Simulation summary

EuNi2 in Fd-3m by r2SCAN → formation energy -0.15 eV/atom
thiospinel CuV2S4 by PBE → average volume per atom 17.0 A^3/atom
monoclinic Ba2Pt10Ag2Hg5 in #5 by r2SCAN → shear modulus 41 GPa, modulus of elasticity 111 GPa
tetragonal BaFeI4 in #121 by r2SCAN (remark: the magnetic order is undecided) → largest atomic magnetic moment 3.44 Bohr magnetons, magnetisation μ_0M 0.18 T, E(lowest non-FM order) − E(FM) 0.0 meV per magnetic atom
orthorhombic Eu2Ni3Si5 in #72 by PBE → bulk elastic modulus 113 GPa
orthorhombic Eu2Co3RuP4 in #21 by r2SCAN → largest atomic magnetic moment 6.77 Bohr magnetons, magnetisation μ_0M 1.10 T, absolute DOS spin polarization at E_F 34 %, E(lowest non-FM order) − E(FM) 13 meV per magnetic atom
tetragonal GdIr4B4 in #86 by PBE → average volume per atom 12.9 A^3/atom
monoclinic K3LiIrO4 in #15 by r2SCAN → average volume per atom 16.3 A^3/atom
LaTeI in Pmmn by r2SCAN+D4 → average volume per atom 43.9 A^3/atom
LiMgAuSn in F-43m, no spin by r2SCAN → calculated energy gap 0.00 eV
hexagonal CsRb2P in #194 by r2SCAN+rVV10 → calculated density 3.34 g/cm3, decomposition energy (negative if stable) 31 meV/atom, E_coh 1.78 eV/atom
ilmenite-type CuVO3 in #148 by r2SCAN+rVV10 → average volume per atom 9.8 A^3/atom
LiOH in P4/nmm, compare: structure by PBEsol → V_0 (PBEsol) 8.84 A^3/atom, PBEsol formation energy -1.587 eV/atom; vs experimental value: volume = 9.08 Å³/atom (diffraction), formation enthalpy = -484.9 kJ/mol (tetragonal, 298 K)
rhombohedral CuCrF6 in #148 by r2SCAN+U → E(lowest non-FM order) − E(FM) -136 meV per magnetic atom
orthorhombic CsHg2 in #74 by r2SCAN+rVV10 → shear modulus 6 GPa, modulus of elasticity 16 GPa
cubic Li3UN3 in #221 by PBE → formation energy -1.02 eV/atom